DFT results

According to r2SCAN meta-GGA, orthorhombic RbV₂O₅ (No. 59) has an atomic volume of 15.5 Å³ per atom.

According to DFT (PBE), rhombohedral zinc silicon nitride (No. 160) ((0001) biaxial strain, ε = -3%) has a calculated bandgap of 0.76 eV.

According to DFT (PBEsol), SiSn (P63mc) (+2% uniaxial strain along [1-100]) has a cell parameter a of 4.283 Å, a length of lattice vector c of 6.938 Å, a theoretical density of 4.479 g cm⁻³, a nearest-neighbor distance averaged over all atoms of 2.600 Å, a d_min(Sn–first shell) of 2.600 Å and a longest Sn bond length in the first coordination shell of 2.614 Å.

According to GW (G0W0@PBE), trigonal HfSiC₂ (No. 156) (shear strain of +2.25% between the [11̄00] and [0001] directions) has a calculated minimum direct band gap of 1.600 eV.

According to GW (G0W0@PBEsol), orthorhombic ordered Ge₀.₃₇₅Si₀.₆₂₅ (No. 35) (under uniaxial strain of -0.8% in the [010] direction) has a calculated bandgap of 0.70 eV.

At the DFT-LDA level, B2 AlRu (under uniaxial strain of -3% in the [111] direction) shows a wavenumber of the lowest-lying optical phonon at the Brillouin zone centre (negative if imaginary) of 311.3 1/cm.

At the r2SCAN meta-GGA level, Pb2NbZrO6 (P4/mmm) (+1% biaxial strain in the (001) plane) shows an atomic volume of 14.1 Å³ per atom.

At the DFT (PBEsol) level, orthorhombic zirconia (No. 61) shows an atomic volume of 13.2 Å³ per atom. Experiment gives ZrO2 (P21/c) a volume of 11.74 Å³/atom (diffraction).

At the r2SCAN meta-GGA level, a two-dimensional crystal of GeBrI (biaxially strained in plane by +1%) shows a strain energy of 0.958 meV atom⁻¹ and an average in-plane stress (tensile positive) of 0.331 N/m.

At the PW91 level, tetragonal Na₃NbO₈ (No. 121) shows an electron band mass of 2.41 m_e.

At the DFT (PBEsol) level, monoclinic ordered Hf₀.₅Ti₀.₅WSi₂ (No. 6) shows a ΔH_f of -0.46 eV/atom.

According to DFT (PBEsol), a two-dimensional crystal of ordered SnSe₀.₅Te₀.₅ has a ΔH_f of -0.25 eV/atom.